[DFT-r2SCAN] cubic perovskite BaNbO3 [Pm-3m, No. 221], under 2 GPa pressure: Poisson's ratio (Hill) = 0.273, polycrystalline longitudinal sound velocity = 7.000 km/s, polycrystalline transverse sound velocity = 3.909 km/s, Debye temperature (elastic) = 542.4 K
[MS0] DyCuNiGe2 [I-4m2, No. 119]: density of electronic states g(E) within roughly 0.2 eV on either side of the Fermi level = 0.755 states/eV per atom, spin polarization near E_F = -48.12 %, highest spin magnetic moment among all atomic sites = 4.595 μB
[DFT-PBEsol] scheelite-type YVO4 [I41/a], -1.5% uniaxial strain along [001]: theoretical minimum direct band gap = 2.702 eV [measured: unstrained YVO4 (zircon, I41/amd): band gap = 3.8 eV (single crystal, optical absorption and reflectance)]
[DFT-PBEsol] Cu4HgSn [C2/m, No. 12]: theoretical E_gap = 0.00 eV
[DFT-PBEsol] Cr3GaHfSe8 [R3m, No. 160], 120-degree spin ordering: magnetic moment = 0.00 μ_B/atom
[mBEEF] Ca2Au3As4 [P4mm, No. 99]: density of electronic states g(E) within roughly 0.2 eV on either side of the Fermi level = 0.413 states/eV per atom
[DFT-r2SCAN] CrAu3 [Pm-3m, No. 221], parallel spins: density of electronic states g(E) within roughly 0.4 eV on either side of the Fermi level = 0.359 states/eV per atom, spin polarization near E_F = 7.92 %, highest spin magnetic moment among all atomic sites = 3.926 μB
[EAM (force field)] TaNi4 [I4/m, No. 87]: Hill-averaged shear modulus G_H = 84.10 GPa, modulus of elasticity (Hill average) = 222.3 GPa, C11 = 294.3 GPa, C12 = 141.5 GPa, C13 = 178.0 GPa, C33 = 293.1 GPa